Q: What does DD-RSH-CAM give for triclinic C₁₀H₁₄O₄Pt [P1̄] (at 3 GPa)?
A: The theoretical bandgap is 4.92 eV.

Task: estimate the DD-PBE0 result for vacancy-ordered double perovskite Cs2TeBr6 [Fm-3m].
Answer: theoretical bandgap 3.43 eV
Experimentally, Cs2TeBr6 (Fm-3m) has an optical gap of 2.2 eV (optical).

Task: estimate the HSE06+D3 result for monoclinic C₇H₈N₄S [P2₁] (-3% biaxial strain in the (001) plane, other dimensions held).
Answer: theoretical bandgap 3.60 eV

Q: What does evGW@r²SCAN give for trigonal SiC [P3̄m1] (remark: doubtful)?
A: The theoretical bandgap is 2.14 eV.
Experiment gives SiC (phase not stated) a band gap of 3.2 eV.

Q: What does r2SCAN meta-GGA give for tetragonal Fe₃Co₃Ni₂ [P4mm] (on the lattice of Fe3Co3Pt2)?
A: The theoretical bandgap is 0.00 eV.

Task: estimate the TASK result for trigonal Sn₅Ge₄Si₃ [P3m1].
Answer: theoretical bandgap 0.00 eV

Task: estimate the DFT (PBEsol) result for tetragonal Mn₂B [I4/mcm] (-3% uniaxial strain along [100]).
Answer: theoretical bandgap 0.00 eV
In experiments on unstrained Mn2B (phase not stated), the band gap is 0 eV (a metal, no gap).

Q: What does DD-RSH-CAM give for KBa2O6I [Fm-3m]?
A: The theoretical bandgap is 6.70 eV.